Simulation summary

calcium hexaboride (space group Pm-3m)
functional: r²SCAN
longitudinal speed of sound in a polycrystal: 10.62 km/s
transverse speed of sound in a polycrystal: 6.115 km/s
elastic Debye temperature: 934.8 K
experiment: Debye temperature = 1085 K

AlPtTi (space group P63/mmc)
functional: LDA
formation energy: -0.95 eV/atom

BiInPd4Sb2 (space group P1)
functional: PET-OMat-S (machine-learned potential)
bulk modulus: 92 GPa

C32H34N2O2S2 (space group P-1)
functional: r2SCANh
computed band gap: 1.18 eV

CsCl-type calcium telluride, at 1 GPa
functional: SCAN
volume: 29.3 Å³/atom
experiment: CaTe (Fm-3m) at ambient pressure: volume = 31.93 Å³/atom (diffraction)

BF15O3Te3 (space group P63/m), biaxially strained by +1.5% in the (0001) plane
functional: HSE06+D3
strain normal to the (0001) plane: -0.071 %

Mg2N4SiSn (space group I-42m), +0.5% uniaxial deformation along [001]
functional: LAK
computed band gap: 2.10 eV

Co3Cr (space group Pmmn), lattice parameters set to CrRu3 values
functional: GGA-PBEsol
remark: doubtful
bulk modulus: 36 GPa

Ag7Pt2 (space group I4/mmm)
functional: PET-OMat-S (machine-learned potential)
bulk modulus: 113 GPa

Hf4S10Sn (space group C2/m)
functional: r2SCAN+D3(BJ)
formation energy: -1.61 eV/atom

CdCsF6NiRb (space group F-43m), ferromagnetic (001) planes stacked antiferromagnetically
functional: AM05
largest spin moment on one atom: 1.634 μB

dichromium carbide (space group I4/mcm)
functional: WC
volume: 8.8 Å³/atom